DFT results

[r²SCAN] V2InN (P63/mmc): modulus of elasticity in shear = 63 GPa, E = 162 GPa
[r2SCAN+U] triclinic Ca16Cr15O42(SO6) (P-1, No. 2): modulus of elasticity in shear = 100 GPa, E = 254 GPa
[r2SCAN+rVV10] trigonal Bi2S (P-3m1, No. 164): modulus of elasticity in shear = 19 GPa, E = 49 GPa
[r2SCAN+rVV10] La4Sb3Cl (I4/mmm): modulus of elasticity in shear = 31 GPa, E = 79 GPa
[r2SCAN+rVV10] triclinic Cs3(O2)2 (P-1, No. 2): modulus of elasticity in shear = 7 GPa, E = 18 GPa
[r²SCAN] tetragonal MnCoAl5 (P4/mmm, No. 123): modulus of elasticity in shear = 71 GPa, E = 175 GPa
[r2SCAN+U] BaCa3Ni4(SO4)8 (C2): modulus of elasticity in shear = 38 GPa, E = 96 GPa
[r2SCAN+rVV10] BiGa2Se4 (P4/nnc): modulus of elasticity in shear = 21 GPa, E = 49 GPa
[r²SCAN] Ni4Ru3 (I4/mmm): modulus of elasticity in shear = 133 GPa, E = 339 GPa
[r²SCAN] orthorhombic Mo3Pd5 (Pmm2, No. 25): modulus of elasticity in shear = 77 GPa, E = 206 GPa
[r²SCAN] Y2Zn2Ga3 (Cmcm): modulus of elasticity in shear = 66 GPa, E = 156 GPa
[r²SCAN] cubic Cd4TeS3 (P-43m, No. 215): modulus of elasticity in shear = 16 GPa, E = 44 GPa
[r²SCAN] tetragonal SrCu2Ge2 (I4/mmm, No. 139): modulus of elasticity in shear = 48 GPa, E = 121 GPa
[r2SCAN+rVV10] Ca4FeNi2C5 (C2/m): modulus of elasticity in shear = 36 GPa, E = 94 GPa
[r²SCAN] orthorhombic LaPtAl4 (Cmcm, No. 63): modulus of elasticity in shear = 59 GPa, E = 145 GPa
[r²SCAN] orthorhombic Os2Ir (Cmcm, No. 63): modulus of elasticity in shear = 228 GPa, E = 578 GPa
[r2SCAN+rVV10] orthorhombic Ba3ZnB5O10(PO4) (Pmn21, No. 31): modulus of elasticity in shear = 44 GPa, E = 114 GPa
[r2SCAN+rVV10] FeSb3O7 (P21): modulus of elasticity in shear = 59 GPa, E = 146 GPa
[r²SCAN] cubic Ti3TaN (Pm-3m, No. 221): modulus of elasticity in shear = 97 GPa, E = 248 GPa
[r²SCAN] orthorhombic AuSn2 (Pbca, No. 61): modulus of elasticity in shear = 25 GPa, E = 67 GPa [measured: Young's modulus = 103 GPa (nanoindentation)]
[r²SCAN] orthorhombic BiScO4 (Cmmm, No. 65): modulus of elasticity in shear = 79 GPa, E = 205 GPa
[r²SCAN] monoclinic Zr5Ge2 (C2/c, No. 15): modulus of elasticity in shear = 46 GPa, E = 122 GPa
[r2SCAN+rVV10] orthorhombic Cs2PdBi2 (Cmcm, No. 63): modulus of elasticity in shear = 8 GPa, E = 21 GPa
[r²SCAN] BaCuAs (P63/mmc): modulus of elasticity in shear = 37 GPa, E = 92 GPa
[r2SCAN+rVV10] layered LiRhO2 (R-3m, No. 166): modulus of elasticity in shear = 61 GPa, E = 159 GPa
[r²SCAN] cubic LiHfAl6 (Fm-3m, No. 225): modulus of elasticity in shear = 62 GPa, E = 153 GPa
[r²SCAN] B19 MoRh (Pmma, No. 51): modulus of elasticity in shear = 138 GPa, E = 357 GPa
[r²SCAN] Y2NiZn (Fm-3m): modulus of elasticity in shear = 35 GPa, E = 91 GPa
[r2SCAN+rVV10] triclinic RuSb16Si16Te47 (P1, No. 1): modulus of elasticity in shear = 14 GPa, E = 36 GPa
[r²SCAN] Mo3Al2C (P4132): modulus of elasticity in shear = 91 GPa, E = 241 GPa
[r2SCAN+rVV10] monoclinic Gd2MoO6: modulus of elasticity in shear = 57 GPa, E = 148 GPa
[r²SCAN] tetragonal Zr4TaAl3 (I4/mcm, No. 140): modulus of elasticity in shear = 59 GPa, E = 152 GPa